With WC, we obtain for monoclinic ordered Ta$_{0.5}$Nb$_{0.5}$Sb in Cm a calculated band gap of 0.0 eV.
Calculations on triclinic B6 Mn4 O15 in P1 with PBE+U yield an E$_{form}$ of -2.5 eV per atom.
Calculations on a 2D sheet of Hf3 S4 Se2 with rSCAN yield an ionization energy of 6.2 eV.
Calculations on hexagonal Co1 P1 in P$\bar{6}$m2 with GGA-PBEsol yield an E$_{form}$ of -0.4 eV per atom. As measured, Co1 P1 (orthorhombic, Pnma) has a formation enthalpy of -30 kcal/mol (298 K).
With GFN1-xTB (tight binding), we obtain for ZB GaAs (ε$_{biax}$ = -2.4% in the (001) plane, all other strains zero) (remark: without LO-TO splitting) a highest Γ-point phonon frequency of 235 cm⁻¹. In experiments on unstrained GaAs (F-43m), the highest zone-centre phonon is 269.1 cm⁻¹ (polycrystal, 295 K, micro-Raman).
With MACE-MPA-0 (machine-learned potential), we obtain for B2 OsSi (+1.5% [110]/[001] shear strain) an energy difference ΔE with respect to the unstrained lattice of 0.600 meV atom⁻¹ and a shear component of the stress tensor of 0.999 GPa.
With r²SCAN, we obtain for TaV$_{2}$ Laves phase in Fd$\bar{3}$m an average DOS within approximately ±0.2 eV of the Fermi level of 1.296 states/eV per atom.
With r²SCAN, we obtain for orthorhombic Al4 Co6 Ta1 Zr1 in Pmm2 an average DOS within approximately ±0.4 eV of the Fermi level of 0.333 states/eV per atom, a degree of spin polarisation around E$_{F}$ of 49.40 % and a maximum site-projected spin moment of 0.916 Bohr magnetons.
Calculations on VCuBr2F in P2/m (at 5 GPa) with r²SCAN yield an a-axis lattice constant of 3.948 Å, a b of 3.525 Å, a lattice parameter c of 6.958 Å, a density of 5.208 g/cm^3, an avg. NN distance r$_{NN}$ of 2.294 Å and a shortest bond length from Cu to its first coordination sphere of 2.507 Å.
With GGA-PBEsol, we obtain for a 2D sheet of S1 Se1 Zr1 (remark: doubtful) an electron affinity (EA) of 5.2 eV.
Calculations on Co2ZrSi2 in I4/mmm with GGA-PBEsol yield an a-axis lattice constant of 3.705 Å, a lattice parameter c of 9.584 Å, a density of 6.698 g/cm^3, an avg. NN distance r$_{NN}$ of 2.350 Å, a shortest bond length from Co to its first coordination sphere of 2.221 Å and a longest center-to-vertex distance in the Co coordination polyhedron of 2.221 Å.
With GGA-PBE, we obtain for tetragonal Ge2 In1 O6 Ta1 in P4/mmm (remark: without LO-TO splitting) a highest Γ-point phonon frequency of 780 cm⁻¹.
Calculations on HfTiGe2 in Cmmm (-1.5% uniaxial strain along [010]) with GGA-PBE yield a longest center-to-vertex distance in the Hf coordination polyhedron of 3.115 Å and an avg. transverse strain ε$_{T}$ of 0.335 %.
With PET-OMAD-S (machine-learned potential), we obtain for orthorhombic Au1 O2 Rb1 in Cmcm (biaxially strained by +1.6% in the (001) plane) a mean atomic volume of 22 Å³ per atom. In experiments on unstrained Au1 O2 Rb1 (Cmcm), the volume is 20.89 Å³/atom (diffraction).
Calculations on monoclinic La2 Lu1 O6 Y1 in Pm with GGA-PBE yield an electron band mass of 1.35 mₑ.
Calculations on a 2D sheet of O1 Pb1 with MS2 yield an electron affinity (EA) of 2.1 eV.
With GGA-PBE, we obtain for a 2D sheet of ordered In$_{0.5}$Ga$_{0.5}$S$_{0.5}$Se$_{0.5}$ (in-plane uniaxial ε = +1.2%, ⊥ shortest lattice translation) a calculated band gap of 1.3 eV.
With GGA-PBE, we obtain for tetragonal Ga2 N1 P1 in P$\bar{4}$m2 (ε_[100] = -3.6%, uniaxial) a mean atomic volume of 16 Å³ per atom.
Calculations on trigonal C1 Mo1 N3 Ta1 V2 in P3m1 (biaxially strained by +2.4% in the (0001) plane) with GGA-PBEsol yield a total DOS at the Fermi energy of 0.298 states/eV per atom.
Calculations on cubic perovskite KPbBr3 in Pm-3m with r²SCAN yield a bulk elastic modulus of 22 GPa.
Calculations on orthorhombic MgSiN2 in Pna21 (+1.6% biaxial strain in the (001) plane) with PET-OMat-S (machine-learned potential) yield a mean atomic volume of 11 Å³ per atom.
Calculations on rhombohedral Ga5 In1 P6 in R3 with r²SCAN (remark: doubtful: it includes the strain energy of another functional's geometry) yield an E$_{form}$ of -0.5 eV per atom.
With GGA-PBE, we obtain for monoclinic ordered In$_{0.75}$Ga$_{0.25}$As in Pm (cell parameters taken from In$_{3}$GaP$_{4}$) an avg. NN distance r$_{NN}$ of 2.488 Å and a mean As-site bond distance (CN = 4) of 2.533 Å.
With GGA-PBE, we obtain for trigonal Al1 As1 Ga2 N2 in P3m1 a mean atomic volume of 15 Å³ per atom.
With LDA, we obtain for a 2D sheet of B1 N1 (both in-plane lattice constants changed by +2%) a frequency of the lowest Γ-point optical mode (negative values denote imaginary frequencies) of 831.4 cm⁻¹.
With LDA, we obtain for monoclinic Ge1 S1 Se1 in P2$_{1}$/m a G$_{Hill}$ of 25.55 GPa, a Hill-averaged Young's modulus of 65.21 GPa and a ν$_{VRH}$ of 0.276.
With MACE-MPA-0 (machine-learned potential), we obtain for rhombohedral Pd1 Ru1 Si4 in R$\bar{3}$m (biaxially strained by -0.5% in the (0001) plane) (remark: doubtful: it relaxed to a cell whose proportions differ from the given one's by over 8%) an energy difference ΔE with respect to the unstrained lattice of 0.290 meV atom⁻¹ and a half-trace of the in-plane stress tensor (compression negative) of -0.544 GPa.
Calculations on tetragonal ordered AuCl$_{0.5}$I$_{0.5}$ in P4mm with rev-vdW-DF2 yield an E$_{form}$ of 0.0 eV per atom.
With GGA-PBE, we obtain for tetragonal ordered Sr$_{0.5}$Ca$_{0.5}$HfO$_{3}$ in P4/mmm a mean atomic volume of 14 Å³ per atom.
With MACE-MPA-0 (machine-learned potential), we obtain for Ba2OI2 in Ibam a mean atomic volume of 37 Å³ per atom.
With PET-OMat-S (machine-learned potential), we obtain for 4H-ZnS in P63mc a mean atomic volume of 20 Å³ per atom. Experiment gives it a volume of 19.81 Å³/atom (4-layer polytype, diffraction).
Calculations on ε-Cu$_{3}$Sn in Pmmn (ε_[001] = -3%, uniaxial) with BLYP yield an average DOS within approximately ±0.2 eV of the Fermi level of 0.277 states/eV per atom, an energy difference ΔE with respect to the unstrained lattice of 2.550 meV atom⁻¹ and a stress along the uniaxial loading direction (positive for tension) of -1.617 GPa.